crystal & space group & case & functional & remark & result & observed \\
\hline
BaSr2Zn & C2/m & Cd substituting for Zn, 1 in 8 & HSE06 hybrid DFT & - & energy of substitution -0.3 eV & - \\
VRbCl6 & C2/m & - & r2SCAN meta-GGA & doubtful & hole effective mass (harmonic mean over directions) 3.317 mₑ & - \\
(11-20) InAuAg2 surface & P3m1 & 4.5 Å thick film & DFT (PBEsol) & - & E_vac − E_F 4.5 eV & - \\
InY3La12 & P4/mmm & V_La^× (site 1 of 5), 32 atoms/cell & DFT (PBEsol) & - & average DOS within approximately ±0.4 eV of the Fermi level 1.433 states/eV per atom & - \\
Pt3NiAl4 & P4/mmm & Ag substituting for Pt (14-fold site), 1 in 12 & r2SCAN meta-GGA & - & cell parameter a 5.944 Å; c-axis lattice parameter 3.136 Å; average nearest-neighbor distance at the 14-coordinate dopant site 2.848 Å; lattice volume change on a per-atom basis 0.562 % & - \\
Sr2CeO4 (distrontium cerate) & Pbam & (010) face, 10.3 Å thick film & DFT (PBEsol) & - & calculated min. direct gap 2.401 eV & - \\
Pd3Au & I4/mmm & (100) surface, 9.8 Å film & MACE-MPA-0 (machine-learned potential) & - & specific surface energy 1.4 J m⁻² & - \\
ordered Rb0.5Na0.5HgBr3 & R-3 & - & HSE12s+SOC & - & calculated energy gap 3.3 eV & - \\
Rh6Sc2B & Fm-3m & - & SCAN+rVV10 & - & average DOS within approximately ±0.4 eV of the Fermi level 0.664 states/eV per atom & - \\
Ga2MnMo3C2 & P3m1 & N_i^×, 32-atom simulation cell, with respect to the elemental phases & HSE06 hybrid DFT & doubtful: it includes the strain energy of another functional's geometry & formation enthalpy 0.7 eV & - \\
VMoIr6 & P-6m2 & neutral Ir vacancy (site 1 of 2), 24-atom cell & r2SCAN meta-GGA & - & average outward breathing displacement of the defect's nearest neighbours -0.025 Å; largest atomic shift in the host crystal 0.069 Å & - \\
LaNiGe3 & I4mm & - & PBEsol+DMFT & - & calculated energy gap 0.0 eV & - \\
(100) BiOsSe surface & P21/c & 12.0 Å thick film & r2SCAN meta-GGA & - & calculated energy gap 0.0 eV & - \\
Zr3PtCu2Al3 & P31m & neutral Cu vacancy, 27-atom cell & MS-PBEl & - & average DOS within approximately ±0.4 eV of the Fermi level 0.608 states/eV per atom & - \\
Sr2Cu & C2/m & - & DFT (PBEsol) & - & average DOS within approximately ±0.4 eV of the Fermi level 0.820 states/eV per atom & - \\
InNi5P & P4/mmm & Co_Ni (12-fold site), 1 of 20 replaced & HSE06 hybrid DFT & - & average DOS within approximately ±0.4 eV of the Fermi level 0.244 states/eV per atom & - \\
(100) Pt7ZrGe2 surface & I4/mmm & 6.0 Å thick film & HSE06 hybrid DFT & - & E_vac − E_F 4.9 eV & - \\
In2Hf5 & P-1 & Pb_In, 1 of 8 replaced & HSE06 hybrid DFT & doubtful: it includes the strain energy of another functional's geometry & energy of substitution 0.3 eV & - \\
Ti5NbCN5 & P3m1 & neutral N vacancy (site 5 of 5), 48-atom cell & vdW-DF3-opt2 & doubtful: the k-mesh, or the interpolation on it, may be too coarse & average DOS within approximately ±0.4 eV of the Fermi level 0.400 states/eV per atom & - \\
LaNbO4 (lanthanum niobate) & I41/a & - & DFT-LDA & - & calculated widest band gap in the vicinity of the Fermi level 4.096 eV; calculated E_LUMO − E_HOMO 4.096 eV & LaNbO4 (C2/c): optical gap = 4.35 eV (from a fit that allows for excitons, at an unstated temperature, by diffuse reflectance, on a powder) \\
ordered ZnS0.25Se0.75 & Cm & - & DFT (PBEsol) & - & median of the energy distribution of optical transitions 5.486 eV & - \\
InBiTe & Pnma & (010) surface, 6.7 Å film & DFT-LDA & doubtful: it includes the strain energy of another functional's geometry & specific surface energy 0.5 J m⁻² & - \\
In2Al2BAs5 & R3m & (11-20) surface, 4.0 Å film & HISS & - & calculated energy gap 2.2 eV & - \\
Cu3CrSe4 & P-43m & Ga_Cr, 1 of 4 replaced & v2-sregTM & - & average DOS within approximately ±0.4 eV of the Fermi level 0.548 states/eV per atom; spin polarization near the Fermi level 25.96 %; total spin moment per cell 1.599 μB; largest local magnetic moment (spin contribution) 1.173 μB & - \\
MgLiFrTe2 & I-4m2 & - & BEEF-vdW & doubtful: it includes the strain energy of another functional's geometry & formation energy per atom -1.1 eV atom⁻¹ & - \\
(110) La3NTeSe surface & P21/m & 3.8 Å thick film & r2SCAN meta-GGA & - & ionization energy 2.6 eV & - \\
(110) AlNiS2 surface & I-42d & 7.3 Å thick film & MACE-MPA-0 (machine-learned potential) & - & specific surface energy 0.4 J m⁻² & - \\
wurtzite-stannite HgCu2GeS4 & Pmn21 & Si_Ge, 1 of 4 replaced & r2SCAN+SOC & - & energy of substitution -0.9 eV & - \\
Heusler Co2FeGe & Fm-3m & Al_Co, 1 of 16 replaced & PBEsol+DMFT & - & maximum PM-phase persistent d-shell moment 2.559 μB; largest instantaneous d-shell moment m_inst 2.748 μB & - \\
ZnO (zinc oxide) & I4/m & - & DFT (PBEsol) & - & atomic volume 14 Å3/atom & ZnO (P63mc): volume = 11.90 Å³/atom (293 K, diffraction) \\
titanite-type CaGe2O5 & C2/c & K substituting for Ca, 1 in 4 & DFT-LDA & doubtful: it includes the strain energy of another functional's geometry & energy of substitution 5.6 eV & - \\
(110) L21 InAg2Y surface & - & 7.3 Å thick film & DFT (PBEsol) & - & specific surface energy 1.2 J m⁻² & - \\